Simulation summary

r²SCAN+D3(BJ) predicts that RbBiO2(001) [C2/c, No. 15] (slab thickness = 10.1 Å) has a γ_surf of 0.45 J/m2. PET-OMat-S (machine-learned potential) gives 3R-NbS2 (remark: doubtful: it includes the strain energy of another functional's geometry) a heat of formation of -1.00 eV/atom. Measurements on NbS2 (phase not stated) find a formation enthalpy of -356 kJ/mol (298.15 K). DFT (PBEsol) predicts that Ti3Si3N8 [P-6, No. 174] has a lattice parameter along the a axis of 8.022 Å and a unit-cell parameter c of 3.031 Å. DFT (PBEsol) gives oxygen at the fluorine position in ScHF2 [P4/mmm, No. 123] (O doping level: 12.5%) (remark: doubtful) a total spin moment ms of the cell of 0.200 μ_B and a maximum local spin moment of 0.044 μ_B. PBE0@PBE predicts that rock-salt AgCl(001) [Fm-3m, No. 225] (slab thickness = 21.8 Å) has an electron affinity of 3.83 eV. Experimentally, AgCl (Fm-3m) has an electron affinity of 3 eV. DFT (PBE) predicts that CdZn2SSe2 [Cm, No. 8] has a separation of the closest pair of atoms of 2.357 Å. HSE06@PBE predicts that AlBN2(010) [Cm, No. 8] (slab thickness = 5.3 Å) has an electron affinity of 2.69 eV. DFT (PBE) gives Ir2Se3(010) [Pbcn, No. 60] (slab thickness = 9.5 Å) an E_vac − EF of 5.00 eV. MACE-MPA-0 (machine-learned potential) gives HfZrTi2O8 [Pm, No. 6] a heat of formation of -3.34 eV/atom. DFT (PBE) predicts that Si2CGe(11-20) [R3m, No. 160] (slab thickness = 6.9 Å) has a mean distance to the closest neighbouring atom of 2.015 Å, an extent of the slab's atomic coordinates along the surface normal of 6.818 Å and a separation of the closest pair of atoms of 1.844 Å. r2SCAN meta-GGA gives Se substituting for Cl (next to 2 Zn) in MgZnCl4 [P-4m2] (12.5% Se) a total spin moment ms of the cell of 1 μ_B and a maximum local spin moment of 0.389 μ_B. PBE+D3(BJ) predicts that ordered P2Se2.5S0.5 [Cm, No. 8] has a heat of formation of -0.02 eV/atom. DFT (PBEsol) predicts that the (001) surface of Sr2CuO3 [Immm] (6.3 Å film) has a γ_surf of 0.65 J/m2. PET-OMat-S (machine-learned potential) gives Nb2W5(001) [C2/m, No. 12] (slab thickness = 15.7 Å) a γ_surf of 3.24 J/m2. SevenNet-0 (machine-learned potential) gives a neutral N vacancy in TaNbCN [R3m] (28-atom cell, from the pure elements) a defect formation enthalpy ΔHf of 1.33 eV. GLLB-SC predicts that ZrSSe [P3m1, No. 156] has a computed lowest direct bandgap of 2.074 eV. DFT (PBEsol) predicts that CoAu3Cu2Sn6(10-10) [P-3m1, No. 164] (slab thickness = 7.2 Å) has a γ_surf of 0.88 J/m2. DFT (PBE) gives a neutral vacancy on the magnesium sublattice (site 1 of 6) in ordered Mg3Sb0.5As1.5 [Cm, No. 8] (simulation box of 30 atoms) (remark: doubtful) a total spin moment ms of the cell of 0.284 μ_B and a maximum local spin moment of 0.021 μ_B. PET-MAD-S 1.6 (machine-learned potential) gives Na5LiCl4Br2 [C2, No. 5] a shear sound speed (polycrystalline) of 2.386 km/s and a θD from the mean sound velocity of 279.4 K. revTPSS predicts that trirutile MgTa2O6 (remark: doubtful: it includes the strain energy of another functional's geometry) has a heat of formation of -2.81 eV/atom. DFT-LDA predicts that rutile (TiO2) has a computed energy gap of 1.78 eV. In experiments on TiO2 (P42/mnm), the band gap is 3.05 eV (rutile). r²SCAN+rVV10 predicts that gold at the zinc position in rutile ZnF2 [P42/mnm, No. 136] (sublattice concentration 1/8) (remark: doubtful: it includes the strain energy of another functional's geometry) has an energy of substitution of 5.65 eV. rev-vdW-DF2 predicts that a free-standing 2D crystal of ordered SnS0.5Se0.5 [P21/m, No. 11] (number of layers: 1) has an electron effective mass of 0.20 mₑ. DFT (PBEsol) gives ordered Mg0.2Hg0.8Te(100) [I-4m2, No. 119] (slab thickness = 6.9 Å) an electron affinity of 4.15 eV. PET-OMAD-S (machine-learned potential) gives NaInSeTe(100) [C2/m, No. 12] (slab thickness = 4.0 Å) a γ_surf of 0.15 J/m2. DFT (PBE) gives phosphorus at the arsenic position (site 2 of 4) in Ga3Al2As4Sb [Cm, No. 8] (sublattice concentration 1/12) (remark: doubtful: it includes the strain energy of another functional's geometry) an energy of substitution of -0.08 eV. r2SCAN meta-GGA gives Cd3ZnTe2Se2 [Amm2, No. 38] a V/N of 30.3 Å3/atom. HSE06@PBE gives a free-standing 2D crystal of stibnite Sb2S3 (N = 3 layers) a computed lowest direct bandgap of 2.054 eV. Experiment gives bulk Sb2S3 (Pnma) a smallest direct gap of 1.72 eV (single crystal, direct, optical absorption). DFT-LDA predicts that TiTa2NbC4 [Cmmm] has a density of electronic states g(E) within roughly 0.4 eV on either side of the Fermi level of 0.315 states/eV per atom. DFT-LDA gives ferroelectric LiNbO3(11-20) [R3c, No. 161] (slab thickness = 10.3 Å) a VBM depth below vacuum of 7.16 eV. DFT (PBE) gives orthorhombic PtSi(010) [Pnma, No. 62] (slab thickness = 5.4 Å) a density of electronic states g(E) within roughly 0.2 eV on either side of the Fermi level of 0.402 states/eV per atom. DFT-LDA gives a neutral vacancy on the antimony sublattice (site 2 of 3) in GeBiSb3Te7 [P3m1, No. 156] (simulation box of 36 atoms) (remark: doubtful) a total spin moment ms of the cell of 0.000 μ_B and a maximum local spin moment of 0.000 μ_B.